Calculations on AsO3Pb (Fm-3m, No. 225) (under 8 GPa) with HSE06@PBE yield a calculated minimum direct band gap of 2.133 eV.

Calculations on Ge2Pd2ScTa (R3m, No. 160) (with the lattice vectors of ScTaPd2Sn2) with GW (G0W0@PBEsol) yield a calculated minimum direct band gap of 1.163 eV.

With mBJ, we obtain for Al2O5Zr (Cmcm, No. 63) a calculated minimum direct band gap of 5.916 eV.

Calculations on zinc oxide (ZnO) (F-43m, No. 216) with LDA+U yield a calculated minimum direct band gap of 1.098 eV. Experiment gives ZnO (F-43m) a band gap of 3.27 eV (zinc blende).

Calculations on cubic strontium titanate (-1% (001) biaxial strain) with HSE06 yield a calculated minimum direct band gap of 3.649 eV. As measured, unstrained SrTiO3 (cubic perovskite, Pm-3m) has a smallest direct gap of 3.77 eV (single crystal, 300 K, spectroscopic ellipsometry).

Calculations on Ga3InSe4 (P3m1, No. 156) with HSE06@PBE yield a calculated minimum direct band gap of 1.301 eV.

Calculations on 3R-molybdenum ditelluride with optB88-vdW yield a calculated minimum direct band gap of 0.938 eV. Experimentally, MoTe2 (P63/mmc) has a smallest direct gap of 1.06 eV (roughly, as the A exciton's energy, at an unstated temperature, by spectroscopic ellipsometry, on exfoliated multilayer flakes).

Calculations on Cd2SeTe (R3m, No. 160) with PBE yield a calculated minimum direct band gap of 0.209 eV.

With HSE06@PBE, we obtain for tin monoxide (SnO) (Pmn21, No. 31) (+1.5% [001]/[100] shear strain) a calculated minimum direct band gap of 2.555 eV. In experiments on unstrained SnO (P4/nmm), the smallest direct gap is 2.5 eV.

Calculations on ZrS3 (P21/m) (on the lattice of ZrSe3) with rev-vdW-DF2 yield a calculated minimum direct band gap of 1.289 eV. Experimentally, unstrained ZrS3 (ZrSe3 type, P21/m) has a smallest direct gap of 2.57 eV (single crystal, E perpendicular to b, optical absorption).

Calculations on sodium niobate (NaNbO3) (R3m, No. 160) with PBE yield a calculated minimum direct band gap of 3.239 eV. Experimentally, NaNbO3 (Pbcm) has a smallest direct gap of 4.45 eV (295 K, spectroscopic ellipsometry).

With PBE, we obtain for carbon dioxide (CO2) (P6222, No. 180) a calculated minimum direct band gap of 6.381 eV.